Simulation summary

- monoclinic KCu$_3$S$_2$ (space group C2/m, #12): optB88-vdW cell length a 14.652 angstrom, lattice parameter b 3.911 angstrom, unit-cell parameter c 8.250 angstrom, beta 113.58 °; vs experiment: a = 14.773, b = 3.946, c = 8.182 Å (single crystal, X-ray diffraction, on the paper's own axes)
- BIBO (BiBO): BEEF-vdW average volume per atom 12.3 Å3/atom; vs experiment: volume = 11.13 Å³/atom (diffraction)
- orthorhombic perovskite terbium scandate: HSE06+D3 average volume per atom 12.0 Å3/atom; vs experiment: volume = 12.39 Å³/atom (diffraction)
- monoclinic tungsten(VI) oxide (space group P2$_1$/c, #14): r2SCAN+D4 calculated smallest valence-to-conduction band separation at the same k-point 2.13 eV; vs experiment: smallest direct gap = 3.5 eV (direct optical gap, photoelectrochemical)
- zircon-type dysprosium vanadate: optB88-vdW E$_f$ -3.31 eV per atom
- cubic magnesia (space group Fm$\bar{3}$m, #225): HSE calculated smallest valence-to-conduction band separation at the same k-point 6.56 eV; vs experiment: band gap = 7.8 eV
- Heusler Pd$_2$TiSn: r2SCAN, corrected for spin-orbit coupling E$_f$ -0.60 eV per atom
- orthorhombic samarium scandate (space group Pnma, #62): AM05 average volume per atom 12.5 Å3/atom; vs experiment: volume = 12.70 Å³/atom (diffraction)
- Y-123 (Y-123): vdW-DF-cx polycrystalline shear modulus G 62.8 GPa, effective isotropic Young modulus Y 162 GPa, Poisson's ratio (polycrystalline average) 0.291, c$_{11}$ 234 GPa, c$_{12}$ 127 GPa, c$_{13}$ 73.1 GPa; vs experiment: shear modulus = 63.1 GPa (corrected for porosity, extrapolated to 0 K, by ultrasonic pulse-echo measurement, on a polycrystal), Young's modulus = 189 GPa (orthorhombic, 300 K, TSMG-textured, AFM force spectroscopy), Poisson's ratio = 0.26
- O'3-NaNiO2 (space group C2/m): BEEF-vdW E$_f$ -1.15 eV per atom
- 211 MAX phase vanadium aluminum carbide: r2SCAN+D4 (remark: without LO-TO splitting) highest phonon wavenumber at q = 0 (without LO–TO splitting) 706 cm⁻¹
- rhombohedral KBOC (space group R3m, #160): vdW-DF2 average volume per atom 13.5 Å3/atom; vs experiment: volume = 12.91 Å³/atom (293 K, diffraction)